DFT results

LDA gives orthorhombic HfZrAl in Ima2, No. 46 a mean atomic volume of 19 Å³ per atom. PET-OMAD-S+D3(BJ) (machine-learned potential) predicts that monoclinic AsPS3 in C2/m, No. 12 has a mean atomic volume of 18 Å³ per atom. PBE gives tetragonal SrSc2HfO6 in P4/mmm, No. 123 a mean atomic volume of 13 Å³ per atom. rigid-ion Morse (force field) predicts that h-magnesium oxide in P6_3/mmc, No. 194 (at p = 8 GPa) has a mean atomic volume of 11 Å³ per atom. Experiment gives MgO (Fm-3m) at ambient pressure a volume of 9.28 Å³/atom (77 K, diffraction).